With EAM (force field), we obtain for Ni$_{2}$Pt$_{2}$Pd (Imm2, #44) (remark: without LO-TO splitting) a highest zone-center phonon of 240 cm⁻¹. Calculations on TiMo (Cmmm) (+2.25% shear strain between [100] and [010]) with PET-OMAD-S (machine-learned potential) (remark: without LO-TO splitting) yield a highest zone-center phonon of 236 cm⁻¹. With PET-OMAD-S (machine-learned potential), we obtain for TiSiC$_{2}$ (P3m1, #156) (remark: without LO-TO splitting) a highest zone-center phonon of 815 cm⁻¹. Calculations on Y2AsPS8 (I-4m2) with SevenNet-l3i5 (machine-learned potential) (remark: without LO-TO splitting) yield a highest zone-center phonon of 478 cm⁻¹. Experiment gives MgTiO3 (R-3) a highest zone-centre phonon of 714 cm⁻¹ (powder, 293 K, Raman spectroscopy). With rigid-ion Morse (force field), we obtain for LiNbO3-type magnesium titanium trioxide (remark: without LO-TO splitting) a highest zone-center phonon of 822 cm⁻¹. With SevenNet-0 (machine-learned potential), we obtain for Ag$_{2}$Co (Fm-3m, #225) (remark: without LO-TO splitting) a highest zone-center phonon of 184 cm⁻¹. With DFT (PBEsol), we obtain for a 2D sheet of Bi2SSeTe (remark: without LO-TO splitting) a highest zone-center phonon of 229 cm⁻¹. With MACE-MPA-0 (machine-learned potential), we obtain for Al2O2Se (I4/mmm) (remark: without LO-TO splitting) a highest zone-center phonon of 655 cm⁻¹. With PET-MAD-S 1.6 (machine-learned potential), we obtain for SnPbF$_{2}$Br$_{2}$ (P4mm, #99) (remark: without LO-TO splitting) a highest zone-center phonon of 267 cm⁻¹. Calculations on BiLi$_{3}$O$_{4}$ (Pmn2$_{1}$, #31) with PET-OMAD-S (machine-learned potential) (remark: without LO-TO splitting) yield a highest zone-center phonon of 633 cm⁻¹. With DFT (r2SCAN), we obtain for rock-salt ScS (Fm-3m) (-1.5% biaxial strain in the (110) plane) (remark: without LO-TO splitting) a highest zone-center phonon of 346 cm⁻¹. Calculations on ordered HgGa$_{0.5}$Al$_{0.5}$S$_{2}$ (I-4, #82) with MACE-MPA-0 (machine-learned potential) (remark: doubtful: it relaxed to a cell whose proportions differ from the given one's by over 8%; without LO-TO splitting) yield a highest zone-center phonon of 402 cm⁻¹. Calculations on ordered Mg$_{0.125}$Cd$_{0.125}$Zn$_{0.75}$S (P-42m, #111) with SevenNet-0 (machine-learned potential) (remark: without LO-TO splitting) yield a highest zone-center phonon of 335 cm⁻¹. Calculations on Al$_{3}$ScC$_{3}$ (P6$_{3}$/mmc, #194) ((0001) plane strained biaxially by +2.25%, remaining dimensions unchanged) with DFT (PBEsol) (remark: without LO-TO splitting) yield a highest zone-center phonon of 772 cm⁻¹. Calculations on SnGeSi6 (R3m) (at 3 GPa) with DFT (r2SCAN) (remark: without LO-TO splitting) yield a highest zone-center phonon of 501 cm⁻¹. Calculations on VHfN$_{2}$ (Pmmn, #59) with MACE-MPA-0 (machine-learned potential) (remark: without LO-TO splitting) yield a highest zone-center phonon of 549 cm⁻¹.